Calculated properties

crystal, space group, system, method, remark, result, measured
trigonal selenium, #152, uniaxial strain ε = +2% along [0001], rev-vdW-DF2, -, mean atomic volume 25.6 Å^3/atom, unstrained Se (P3121): volume = 26.10 Å³/atom (diffraction)
MgHg2Zn3Te6, P3m1, "-3.6% uniaxial strain along [0001], other dimensions held", vdW-DF3-opt1, -, energy difference ΔE with respect to the unstrained lattice 11.85 meV/atom; σ_uniaxial (tensile > 0) -3.180 GPa, -
strontium yttrium silver selenide (SrYAgSe3), #63, -, HSE06, without LO-TO splitting, highest-frequency Γ mode without LO–TO splitting 192 cm-1, -
rubidium niobium fluoride (RbNbF3), #221, -, r2SCAN, "doubtful: a missing or small moment may come from starting with too little spin, or none", DOS near E_F (about ±0.4 eV) 0.967 states/eV per atom, -
P2Se, P21/m, -, mBEEF, doubtful: it includes the strain energy of another functional's geometry, ΔE_f 0.06 eV per atom, -
lead magnesium sulfide (Pb3MgS4), #166, -, PBEsol, -, "lowest Γ-point phonon frequency excluding acoustic modes (imaginary reported as negative) 41.04 cm-1; κ_l,avg (300 K) 1.288 W/(m K); lattice contribution to the thermal conductivity normal to the c axis at 300 K 1.207 W/(m K); κ_ph ∥ c at 300 K 1.449 W/(m K); average κ_L at 300 K (isotopically pure) 1.290 W/(m K)", -
RuAl2, Fddd, "-3% biaxial strain in the (001) plane, other dimensions held", HSE06, -, calculated bandgap 0.47 eV, "unstrained RuAl2 (Fddd): band gap = 0.3 eV (polycrystal, 95% dense, Arrhenius fit of resistivity above 500 K)"
carbon dioxide (CO2), #62, at a pressure of 2 GPa, r²SCAN+D3(BJ), -, cell length a 8.668 angstrom; cell parameter along the b axis 4.870 angstrom; unit cell dimension c 3.474 angstrom; mass density 1.993 g/cm³; nearest-neighbor distance averaged over all atoms 1.159 angstrom; smallest first-neighbour distance of oxygen 1.159 angstrom, "CO2 (dry ice, Pa-3) at ambient pressure: density = 1560 kg/m³, or 1.56 g/cm³"
HfPd2, Immm, on the lattice of TaPd2, r2SCAN, without LO-TO splitting, highest-frequency Γ mode without LO–TO splitting 203 cm-1, -
barium calcium oxide (BaCa3O4), #221, -, PBEsol, -, direction-averaged optical dielectric constant 4.016; directionally averaged long-wavelength refractive index 2.004; optical birefringence (extraordinary minus ordinary) 0.000, -
InCu2BSe4, #82, -, LDA, -, mean atomic volume 19.5 Å^3/atom, -
Al3B3As4Sb2, #156, "biaxial ε_∥ = -0.75%, (0001) plane", AM05, "doubtful: the k-mesh, or the interpolation on it, may be too coarse", energy difference ΔE with respect to the unstrained lattice 0.532 meV/atom; mean in-plane stress σ_∥ (positive = tensile) -0.871 GPa, -